DFT results

Within optB86b-vdW, Pt$_2$Cr (Immm) (remark: not the ground state; doubtful) is found to have a calculated energy gap of 0.0 eV.
HgGa4As4Se (R3m) was studied in HSEsol+SOC, where its calculated lowest direct bandgap equals 0.702 eV.
SnRu$_3$Hf$_2$ (P$\bar{3}$m1) was studied in RPA@r2SCAN, where its ΔE$_f$ equals -0.8 eV/atom.
Ag2SnSeSTe (Cc) was studied in mBJ, where its CBM effective mass equals 0.15 mₑ.
Within r2SCAN+D3(BJ)-ATM, calcium ferrite-type strontium scandate is found to have a mean atomic volume of 12 Å^3/atom.
1T-tin disulfide was studied in PET-MAD-S 1.6+D3(BJ) (machine-learned potential), where its lowest zone-center optical phonon frequency (negative if imaginary) equals 203.1 cm⁻¹, its lattice thermal conductivity (κ$_{xx}$ + κ$_{yy}$ + κ$_{zz}$)/3 at 300 K equals 10.23 W/mK, its phonon thermal conductivity κ$_{ph}$ in the plane normal to c at 300 K equals 14.32 W/mK, its lattice thermal conductivity κ$_L$ along c at 300 K equals 2.053 W/mK and its isotopically pure lattice thermal conductivity κ$_{pure}$ at 300 K, averaged over x, y and z equals 10.46 W/mK. When SnS2 (P-3m1) is measured, the thermal conductivity is 3.45 W/(m K) (nanostructure, 16 nm, in the basal plane, 295 K, microfabricated thermoelectric measurement platform).
Zr$_2$HfSe$_3$Te$_3$ (P3m1) (under 4.5 GPa pressure) was studied in HSEsol, where its calculated energy gap equals 0.0 eV.
Within PBEsol, HfPdCu (I4mm) is found to have a directionally averaged resistivity–mean free path product of 14.50 10⁻¹⁶ Ω m², an ab-plane ρ × λ of 13.26 10⁻¹⁶ Ω m², a product of resistivity and electron mean free path along the c direction of 17.84 10⁻¹⁶ Ω m² and a polycrystalline Poisson's ratio ν (Hill average) of 0.335.